DFT results

When Ge2ON2 in Cmc21 is calculated with r2SCANh, the computed band gap is 4.31 eV.
We ran HSE06 on monoclinic CrO3 in Cm and found that its computed band gap is 2.20 eV. In experiments on CrO3 (Ama2), the optical gap is 2.0 eV.
When tetragonal CeMnGe in P4/nmm is calculated with PBE, the density is 7.22 g/cm³, the energy above competing phases is 50 meV/atom, the cohesive energy is 4.43 eV/atom and the states at Fermi level is 2.44 per eV per atom.
When KSrNbTcO6 in P4/nmm is calculated with r2SCAN, the volume is 12.6 Å³ per atom.
When CuI in P4/nmm is calculated with r2SCAN+rVV10, the density is 6.06 g/cm³, the energy above competing phases is 27 meV/atom and the cohesive energy is 2.96 eV/atom. Experiment gives CuI (F-43m) a cohesive energy of 124.6 kcal/mol (298 K). Experiment gives CuI (marshite, F-43m) a density of 5.6 g/cm³ (given as specific gravity).
We ran PBE on orthorhombic YBC3 in Pbam and found that its net moment is 0.00 μB per atom.
We ran r2SCAN+rVV10 on Cs7Mn2Br11 in C2/m and found that its net moment is 0.00 μB per atom.
When orthorhombic SnO in Pbcm is calculated with PBE, the energy of formation is -1.22 eV per atom. Experimentally, SnO (tetragonal, P4/nmm) has a formation enthalpy of -286 kJ/mol.
When monoclinic Ba2HfOF6 in C2/c is calculated with r2SCAN, the energy of formation is -4.00 eV per atom.
We ran r2SCAN+U on rhombohedral CeNiF6 in R-3 and found that its volume is 15.0 Å³ per atom.
When cubic Be4SiN4 in I2_13 is calculated with r2SCAN, the density is 2.97 g/cm³, the energy above competing phases is 29 meV/atom and the cohesive energy is 5.61 eV/atom.
We ran r2SCAN on monoclinic Eu2H3S3Cl in Pm and found that its largest atomic moment is 6.85 μB, its magnetisation is 0.86 T and its lead of parallel spins over the best other order is 1 meV per magnetic atom.
When monoclinic Na5Ni3F18 in C2 is calculated with r2SCAN+U, the density is 3.07 g/cm³ and the energy above competing phases is 30 meV/atom.
When tetragonal Ca5Sn3H in I4/mcm is calculated with r2SCAN+rVV10, the energy of formation is -0.79 eV per atom.
When tetragonal Sr2CoReO6 in I4/m is calculated with r2SCAN, the largest atomic moment is 2.42 μB, the magnetisation is 0.00 T and the lead of parallel spins over the best other order is -15 meV per magnetic atom.
We ran PBE on Rb3Ag3As2 in R-3m and found that its computed band gap is 1.40 eV.
When the (010) face of orthorhombic ScMgIn in Cmmm (another cut) is calculated with r2SCAN, the surface energy is 1.00 J/m².
We ran r2SCAN+U on spinel ZnFe2O4 in Fd-3m and found that its volume is 10.8 Å³ per atom. In the lab, it shows a volume of 10.74 Å³/atom (diffraction).
We ran r2SCAN on hexagonal Ra2FeMoO6 in P6_3mc and found that its density is 8.10 g/cm³ and its cohesive energy is 5.50 eV/atom.
We ran r2SCAN+U on FeTcO3 in Pna21 and found that its density is 6.35 g/cm³.
When tetragonal Ag2Se in I-4m2 is calculated with PBE, the energy of formation is -0.01 eV per atom. Measurements on Ag2Se (P212121) find a formation enthalpy of -42.8 kJ/mol, or -0.148 eV per atom (at 298 K, by solid-state galvanic cell measurements).
When hexagonal SrCoGe2O6 in P6_3 is calculated with r2SCAN+U, the computed band gap is 3.05 eV.
We ran PBE on Co2MnGe in Fm-3m and found that its largest atomic moment is 2.97 μB, its magnetisation is 1.24 T, its size of the spin polarisation at Fermi level is 99 % and its lead of parallel spins over the best other order is 136 meV per magnetic atom. Measurements on Co2MnGe (Fm-3m) find an ordered moment of 3.25 μB (for Mn, XMCD) and a saturation magnetisation of 1.307 T (bulk).
We ran r2SCAN on orthorhombic Fe2OCl4 in Pmmn and found that its largest atomic moment is 3.44 μB, its magnetisation is 0.00 T and its lead of parallel spins over the best other order is -277 meV per magnetic atom.
When orthorhombic Li2NiTiO4 in Imma is calculated with r2SCAN, the computed least direct gap is 1.74 eV.
We ran r2SCAN on La4NiPbSb3 in Immm and found that its volume is 32.0 Å³ per atom.
We ran r2SCAN on Cs2Mn4SnTe3 in Amm2 and found that its largest atomic moment is 4.22 μB, its magnetisation is 0.00 T and its lead of parallel spins over the best other order is -285 meV per magnetic atom.
When monoclinic KOsCl6 in C2/m is calculated with r2SCAN, the largest atomic moment is 1.58 μB, the magnetisation is 0.00 T and the lead of parallel spins over the best other order is -17 meV per magnetic atom.
When monoclinic AgMnTeO6 in C2 is calculated with PBE, the density is 5.73 g/cm³, the energy above competing phases is 17 meV/atom, the cohesive energy is 4.04 eV/atom and the states at Fermi level is 0.16 per eV per atom.
When BaSiF6 in R-3m (start: r²SCAN) is calculated with G0W0 from r2SCAN, the least direct gap by G0W0 from r2SCAN is 12.88 eV and the excess of the least direct gap over the band gap by G0W0 from r2SCAN is 0.00 eV.
When tetragonal SrAg2O4 in I4_1/a is calculated with r2SCAN, the density is 6.32 g/cm³ and the energy above competing phases is -53 meV/atom.
When hexagonal NaAu in P6_3/mmc is calculated with r2SCAN, the computed band gap is 0.00 eV.